rev-vdW-DF2 predicts that the Sc-Pt-Ni compound ScPt$_{2}$Ni (I4/mmm, tetragonal) has a theoretical E$_{g}$ of 0.0 eV.
HSE06 hybrid DFT predicts that PbCuAsS4 (C2) has a theoretical E$_{g}$ of 0.0 eV.
TASK predicts that Ag$_{4}$SiGeS$_{6}$ (P1, triclinic) has a theoretical E$_{g}$ of 1.9 eV.
HSE06 hybrid DFT predicts that the tin mercury selenide SnHg$_{3}$Se$_{4}$ (I$\bar{4}$2m, tetragonal) (+2% uniaxial strain along [100], other dimensions held) has a theoretical E$_{g}$ of 0.8 eV.
HSE06 hybrid DFT predicts that SnZn$_{4}$Se$_{4}$Te (R3m, rhombohedral) has a theoretical E$_{g}$ of 0.0 eV.
GFN1-xTB (tight binding) gives Ag$_{2}$ClI (P3m1, trigonal) a theoretical E$_{g}$ of 2.3 eV.
HSE06+D3(BJ) gives TiSnS$_{2}$Se$_{2}$ (Cm, monoclinic) (-2.4% uniaxial strain along [010], other dimensions held) a theoretical E$_{g}$ of 0.0 eV.
PBE0@PBE gives W$_{2}$S$_{2}$SeTe (P3m1, trigonal) (-3% biaxial strain in the (0001) plane, other dimensions held) a theoretical E$_{g}$ of 1.8 eV.
HSE03 gives GaAlAsSb (P3m1) a theoretical E$_{g}$ of 0.0 eV.
HSE06 hybrid DFT gives the zinc titanium chloride ZnTiCl$_{6}$ (R$\bar{3}$, rhombohedral) a theoretical E$_{g}$ of 2.9 eV.
HISS gives the Ta-Ir-Rh-Co compound Ta$_{4}$IrRhCo$_{2}$ (Amm2, orthorhombic) a theoretical E$_{g}$ of 0.0 eV.
HSE06+D3 predicts that C$_{8}$O$_{4}$Se$_{2}$ (Pnnm, orthorhombic) (remark: doubtful: it relaxed to a cell whose proportions differ from the given one's by over 8%) has a theoretical E$_{g}$ of 2.2 eV.
r2SCAN meta-GGA predicts that K2Ti4O9 (C2/m) (-1.2% uniaxial strain along [010]) has a theoretical E$_{g}$ of 3.6 eV. In experiments on unstrained K2Ti4O9 (C2/m), the band gap is 3.54 eV (optical absorption edge).
GGA-PBEsol predicts that Ba$_{2}$Cu$_{2}$MnO$_{2}$Se$_{2}$ (I4/mmm, tetragonal) has a theoretical E$_{g}$ of 0.0 eV.
HSE06 hybrid DFT gives CoRu2Sb (Fm-3m) a theoretical E$_{g}$ of 0.0 eV.
M06-SX gives WMo3Se8 (P-6m2) (-3% biaxial strain in the (0001) plane) a theoretical E$_{g}$ of 1.6 eV.
MS0 gives C7H6As2 (P21) a theoretical E$_{g}$ of 2.0 eV.
GGA-PBEsol predicts that NbZrW2C4 (P2/m) (on the lattice of HfZrW2C4) has a theoretical E$_{g}$ of 0.0 eV.
HSE06 hybrid DFT predicts that the cesium silver gold selenide CsAgAu$_{2}$Se$_{2}$ (P$\bar{1}$, triclinic) has a theoretical E$_{g}$ of 2.6 eV.
r²SCAN+D3(BJ) predicts that Te2BiAsCl2 (Cm) has a theoretical E$_{g}$ of 1.1 eV.
HSEsol gives Cs2SnBr4I2 (I4/mmm) a theoretical E$_{g}$ of 1.6 eV. Measurements on Cs2SnBr4I2 (alloy, Fm-3m) find a band gap of 1.63 eV (film, from diffuse reflectance spectra).
HSE06 hybrid DFT predicts that the lead cadmium telluride Pb$_{3}$CdTe$_{4}$ (P$\bar{4}$3m, cubic) has a theoretical E$_{g}$ of 0.7 eV.
LDA+U gives the zirconium titanium nitride Zr$_{4}$TiN$_{5}$ (C2/m, monoclinic) a theoretical E$_{g}$ of 0.0 eV.
PBEsol+DMFT predicts that the Mn-Co-Ga compound Mn$_{3}$CoGa$_{4}$ (P4/mmm, tetragonal) has a theoretical E$_{g}$ of 0.0 eV.